{"compound": "Bi2AsS2", "space_group": "#12", "method": "r²SCAN+rVV10", "theoretical density [g/cc]": 7.19, "energy above the convex hull of competing phases [meV per atom]": 15, "cohesive energy per atom [eV/atom]": 3.16}
{"compound": "Ti4SmN6", "space_group": "#63", "method": "DFT-r2SCAN", "elastic shear modulus [GPa]": 156, "Young's modulus [GPa]": 384}
{"compound": "BaAl2Ti2O8", "space_group": "P-3", "method": "DFT-HSE06", "computed lowest direct bandgap [eV]": 6.68, "computed fundamental gap including spin–orbit effects [eV]": 6.58, "theoretical density [g/cc]": 3.24, "energy above the convex hull of competing phases [meV per atom]": 22}
{"compound": "MgRb2Te2", "space_group": "#72", "method": "r²SCAN+rVV10", "aa component of the lattice thermal conductivity tensor at 300 K (BTE with r2SCAN force constants) [W/m·K]": 0.65, "κ_lat,b (300 K, BTE, r2SCAN) [W/m·K]": 0.54, "κL along c at 300 K (r2SCAN-BTE) [W/m·K]": 1.17, "phonon mean-free-path at a normalised accumulated thermal conductivity of 0.5 at 300 K (Peierls–Boltzmann equation, r²SCAN) [nm]": 12.3, "isotopically pure average lattice thermal conductivity at 300 K (r2SCAN, BTE) [W/m·K]": 0.80, "four-phonon contribution to the total scattering rate of heat-carrying phonons at 300 K (BTE, r2SCAN) [%]": 14.0}
{"compound": "Ca5B3N6", "space_group": "Im-3m", "method": "DFT-r2SCAN", "B0 [GPa]": 96}
{"compound": "AgCd2GaSe2S2", "space_group": "Cm", "method": "r²SCAN+rVV10", "elastic shear modulus [GPa]": 15, "Young's modulus [GPa]": 42}
{"compound": "half-Heusler ZnLiAs", "space_group": "#216", "method": "DFT-HSE06", "computed band gap Eg [eV]": 1.64, "measured": "band gap = 1.51 eV (300 K, optical absorption edge)"}
{"compound": "ZrCu2Cs2Se4", "space_group": "#21", "method": "AMSET (on HSE06's bands)", "electron mobility in the photodiode [cm² V⁻¹ s⁻¹]": 21.0, "μp in the photodiode [cm² V⁻¹ s⁻¹]": 4.7}